Calculated properties

We ran r2SCAN+rVV10 on Li2IBr [Pmc2_1, #26] and found that its atomic volume is 28.3 Å3/atom.
We ran r2SCAN+rVV10 on K2CrCl4 [P21/c] and found that its atomic volume is 26.8 Å3/atom.
When Li5Fe2Si2O9 [C2/m, #12] is calculated with r2SCAN+U, the E_f is -2.32 eV/atom.
We ran r2SCAN meta-GGA on CrB-type ThCo and found that its mass per unit volume is 11.83 g/cm³, its cohesive energy per atom is 5.50 eV/atom and its D(EF) is 0.65 per eV per atom.
When LiSrLa3MnO8 [Amm2, #38] is calculated with r2SCAN+U, the atomic volume is 13.1 Å3/atom.
We ran r2SCAN meta-GGA on Zr2TiCu3 [P63/mmc] and found that its mass per unit volume is 7.29 g/cm³.
As measured, K3B6O10Br (R3m) has a volume of 13.12 Å³/atom (296 K, diffraction). We ran r2SCAN meta-GGA on K3B6O10Br [R3m, #160] and found that its atomic volume is 13.1 Å3/atom.
We ran r2SCAN meta-GGA on Na2Y3CuGe3 [Amm2, #38] and found that its atomic volume is 22.1 Å3/atom.
We ran derived from r2SCAN and from AFQMC on cohesion (with the RPA's size correction) on Si2(CN2)N2 [Aea2] and found that its cohesive energy per unit volume (AFQMC) is 0.449 eV/Å³.
We ran r2SCAN meta-GGA on CsBaRuO4 [P4/nmm, #129] and found that its largest atom-resolved magnetic moment is 1.26 μ_B, its saturation magnetic polarisation Js is 0.00 T and its ferromagnetic stabilization energy relative to the lowest competing magnetic order is -75 meV per magnetic atom.
We ran r2SCAN meta-GGA on NbNi2Be3 [R3m, #160] and found that its mass per unit volume is 6.39 g/cm³, its formation energy ΔEcp relative to the most competing phases is 115 meV/atom, its cohesive energy per atom is 4.82 eV/atom and its D(EF) is 0.42 per eV per atom.
When K2Cr3SbO8 [P-1, #2] is calculated with r2SCAN+U, the mass per unit volume is 4.08 g/cm³ and the formation energy ΔEcp relative to the most competing phases is -35 meV/atom.
We ran r2SCAN meta-GGA on Cs2Tl3I5Br2 [P4/mmm, #123] and found that its r2SCAN electronic dielectric constant is 5.31.
We ran HSEsol on Rb2GeBr6 [Fm-3m, #225] and found that its E_f is -1.21 eV/atom.
When sodium hexafluoroantimonate (NaSbF6) [R-3, #148] is calculated with HSE06 hybrid DFT, the net magnetization is 0.00 μB per atom.
We ran r2SCAN meta-GGA on SrGaRuO5 [C2/c, #15] and found that its net magnetization is 0.00 μB per atom.